First-principles data

formula, symmetry, functional, result, lab value
Ir2Si2O7(021) slab, C2/m, r²SCAN, specific surface energy 1.29 J m⁻², -
Mg17Ga12, I-43m, r²SCAN, calculated bandgap energy 0.00 eV, -
mercuric tungstate, P21/c, r2SCAN+rVV10, mean atomic volume 13.7 Å^3/atom, "HgWO4 (C2/c): volume = 13.47 Å³/atom (295 K, diffraction)"
PMW, Pnma, r2SCAN+rVV10, net magnetization 0.00 μB/atom, -
CuCdZnTe3, P-3m1, PBEsol, density 6.23 g/cm3; signed distance to the hull of all other phases (positive above) 102 meV atom⁻¹; DOS at EF 0.42 per eV per atom, -
Cs2Li3WAs3Se(10-2) slab, Pc, r²SCAN, specific surface energy 0.38 J m⁻², -
BaCaSi, Pnma, r2SCAN+rVV10, mean atomic volume 32.6 Å^3/atom, -
YbHg2In, Fm-3m, r2SCAN+rVV10, net magnetization 0.00 μB/atom, -